Simulation summary

## GeO8SiZr2 [#82]
PBE results
remark: doubtful: it includes the strain energy of another functional's geometry
formation energy: -2.73 eV/atom

## BiCl6CsRbTl [#216]
rev-vdW-DF2 results
formation energy: -1.56 eV/atom

## AlCo2Ti [#123]
RPBE results
formation energy: -0.52 eV/atom
expt.: AlCo2Ti (Fm-3m): formation enthalpy = -220 kJ/mol (powder, 298 K, high-temperature direct synthesis calorimetry)

## Al2AsInP2 [#44]
PBEsol results
formation energy: -0.41 eV/atom

## Hf3O8Zr [#2]
WC results
remark: doubtful: it includes the strain energy of another functional's geometry
formation energy: -3.52 eV/atom

## tantalum dioxide (TaO2) [#141]
WC results
formation energy: -2.81 eV/atom

## HfO6Sr2Ti [#99]
PBE+rVV10L results
formation energy: -3.32 eV/atom

## ClCs2NRb2 [#6]
LDA results
formation energy: -0.44 eV/atom

## O6Sr2TiZr [#123]
LDA results
remark: doubtful: it includes the strain energy of another functional's geometry
formation energy: -3.56 eV/atom

## Bi4GeSnTe8 [#12]
LDA results
formation energy: -0.19 eV/atom

## HfS2Te2W [#187]
PET-OMAD-S (machine-learned potential) results
remark: doubtful: it includes the strain energy of another functional's geometry
formation energy: -0.63 eV/atom

## AgNi [#156]
vdW-DF-cx results
remark: doubtful: it includes the strain energy of another functional's geometry
formation energy: 0.24 eV/atom

## ferruccite (sodium tetrafluoroborate)
PBE results
formation energy: -2.94 eV/atom
expt.: formation enthalpy = -1774 kJ/mol (single crystal, 298 K)

## In5P2As3 [Imm2]
r²SCAN+rVV10 results
remark: doubtful: it includes the strain energy of another functional's geometry
formation energy: -0.35 eV/atom

## C3NiV3 [#63]
PBE results
formation energy: -0.07 eV/atom

## C5Si3 [#156]
PBE results
remark: doubtful: it includes the strain energy of another functional's geometry
formation energy: 0.53 eV/atom

## MoNi3 [Pmmn]
LDA results
remark: doubtful: it includes the strain energy of another functional's geometry
formation energy: -0.14 eV/atom

## Mg3Zn5O8 [P3m1], P3m1 order with 38% unlike pairs
PBE results
remark: doubtful: it includes the strain energy of another functional's geometry
formation energy: -1.84 eV/atom

## HfRu4Si4Zr [#123]
SCAN results
formation energy: -0.82 eV/atom

## GeHfO6SnZr [#160]
PBEsol results
remark: doubtful: it includes the strain energy of another functional's geometry
formation energy: -2.52 eV/atom

## H4K3Na [#47]
PBE results
formation energy: -0.17 eV/atom

## BaCaMgO8Si2Sr [#156]
r²SCAN results
remark: doubtful: it includes the strain energy of another functional's geometry
formation energy: -3.28 eV/atom

## rhombohedral potassium niobate [#160], initialized in the R3c phase
SevenNet-0 (machine-learned potential) results
formation energy: -2.48 eV/atom
expt.: KNbO3 (orthorhombic perovskite, Amm2): formation enthalpy = -1336 kJ/mol (powder, 298 K, oxide melt solution calorimetry with thermochemical cycle)

## AlCl8Mg2Tl [#65]
PET-MAD-S 1.6 (machine-learned potential) results
formation energy: -1.73 eV/atom